BLYP predicts that α-Bi2O5Se has an electronic part of the relative permittivity (ε_el) of 4.71.
r²SCAN gives potassium fluoride [Fm-3m] an electronic part of the relative permittivity (ε_el) of 1.94. As measured, it has an electronic permittivity of 1.86.